DFT results

| Compound | Space group | Case | Method | Remark | Result | observed |
|---|---|---|---|---|---|---|
| B2 W0.5Mo0.5 | - | - | AM05 | - | theoretical band-gap energy 0.00 eV | - |
| Hf2Sn | Cmmm | +2% biaxial strain in (100), no Poisson relaxation | r²SCAN+rVV10 | - | density of states within about 0.2 eV of the Fermi energy 0.648 states/eV per atom; elastic strain energy 12.93 meV per atom; mean in-plane stress σ_∥ (positive = tensile) 4.598 GPa | - |
| CaCuO2 | P4/mmm | +1.5% uniaxial strain along [110] | r²SCAN | - | density of states within about 0.2 eV of the Fermi energy 0.175 states/eV per atom; average band velocity magnitude at E_F 6.738 10⁵ m/s; elastic strain energy 2.678 meV per atom; uniaxial stress σ (positive in tension) 4.937 GPa | - |
| L12 VPd3 | - | +1.6% (111) biaxial strain | HSE | not the ground state | volume per atom 15.2 Å^3/atom | unstrained VPd3 (I4/mmm): volume 14.34 Å³/atom (diffraction) |
| HfZrTiS6 | R3 | - | HSE06+D3(BJ) | - | formation energy from the elements -1.76 eV per atom | - |
| AgGaSn2 | P4/mmm | - | GGA-PBEsol | - | bulk modulus 63 GPa | - |
| SbS2 | C2/m | +1% biaxial strain in the (001) plane, other dimensions held | optB86b-vdW | - | theoretical direct band gap 0.702 eV | - |
| Ti2InC | R3m | - | GGA-PBEsol | - | lowest zone-center optical phonon frequency (negative if imaginary) 93.58 cm⁻¹ | - |
| Ti2GaP | R-3m | - | r²SCAN+SOC | - | volume per atom 16.4 Å^3/atom | - |
| ordered CsYS1.5Te0.5 | P3m1 | - | MACE-MPA-0 (machine-learned potential) | - | lowest zone-center optical phonon frequency (negative if imaginary) 36.95 cm⁻¹ | - |
| In2AlN3 | P3m1 | - | PET-MAD-S 1.6 (machine-learned potential) | - | volume per atom 13.8 Å^3/atom | - |
| Ta2Al | P6_3/mmc | - | LDA (VWN) | - | density of states within about 0.2 eV of the Fermi energy 0.662 states/eV per atom | - |
| Ta2Zr3 | Fmmm | cell parameters taken from Ta2Nb3 | r²SCAN | without LO-TO splitting | maximum zone-center phonon frequency (no LO-TO splitting) 177 cm⁻¹ | - |
| iron monoaluminide | Cmcm | - | HSE | - | theoretical band-gap energy 0.00 eV | FeAl (Pm-3m): band gap 0 eV (metallic, no gap) |
| TaCu2In | Fm-3m | +3% (110) biaxial strain | WC | - | density of states within about 0.2 eV of the Fermi energy 0.516 states/eV per atom; average band velocity magnitude at E_F 3.264 10⁵ m/s | - |
| PbB2ZrO6 | R-3 | - | SevenNet-l3i5 (machine-learned potential) | - | formation energy from the elements -2.49 eV per atom | - |